[CHGNet 0.3.0 (machine-learned potential)] 2H-AlP: average volume per atom = 20.9 A^3/atom
[PBE+rVV10L] Pb₂GeSi₅ (space group Cm) (remark: doubtful): N(E) within ~0.2 eV of EF = 0.099 states/eV per atom
[DFT (PBE)] orthorhombic LaTaO₄: d_max from La to its first coordination shell = 3.039 Å
[DFT (PBE)] SbNbO₄ (space group Cmmm), P = 4 GPa: average volume per atom = 13.6 A^3/atom; vs expt.: SbNbO4 (Pna21) at ambient pressure: volume = 13.47 Å³/atom (diffraction)
[DFT (PBE)] TaW₃Si₈ (space group Pmmm), (001) biaxial strain, ε = +1%: N(E) within ~0.4 eV of EF = 0.217 states/eV per atom, E(ε) − E(0) = 3.975 meV/atom, average in-plane stress (σxx + σyy)/2 (tensile > 0) = 4.498 GPa
[DFT (PBEsol)] Li₂MgCd (space group Fm3̄m): lowest ω_opt(Γ) (< 0 if imaginary) = 155.4 cm^-1
[EAM (force field)] TiTaMo₂ (space group Imm2), (100) biaxial strain, ε = +1%: average volume per atom = 16.7 A^3/atom
[DFT (r2SCAN)] MgZnO₂ (space group P3̄m1), uniaxially strained by +2.4% along [112̄0], zero transverse strain (remark: without LO-TO splitting): ω_max(Γ) = 648 cm^-1
[DFT (PBEsol)] Mg₁₄SnSb (space group Amm2), (001) biaxial strain, ε = -0.8%: d_max from Sn to its first coordination shell = 3.373 Å, strain perpendicular to the (001) plane = 0.493 %
[DFT (r2SCAN)] TaSnSe4 (space group P2/m) (remark: doubtful: it includes the strain energy of another functional's geometry): E_f = -0.64 eV/atom
[DFT (r2SCAN)] Ti₂SeS (space group Pmm2), biaxially strained by +3.6% in the (010) plane, cell otherwise fixed (remark: doubtful): N(E) within ~0.2 eV of EF = 0.173 states/eV per atom
[revPBE] FePt (space group Pm3̄m) (remark: not the ground state): N(E) within ~0.2 eV of EF = 1.294 states/eV per atom, mean magnitude of the group velocity on the Fermi surface = 3.291 10⁵ m/s, spin polarization near EF = -79.73 %, largest local magnetic moment (spin contribution) = 3.030 μ_B; vs expt.: FePt (CuAuI type, P4/mmm): ordered moment = 2.8 μB (for Fe, 300 K, atomically ordered)
[vdW-DF-cx] Sc₄InYN₆ (space group Cm): electron effective mass = 0.30 mₑ
[PBE+D3(BJ)] Al₂AsBi (space group P4̄m2): E_f = -0.06 eV/atom
[MACE-MPA-0 (machine-learned potential)] GeCTe₄ (space group Cc): E_f = 0.45 eV/atom
[DFT (PBE)] LaIr₃GeSi (space group P6/mmm): E_f = -0.81 eV/atom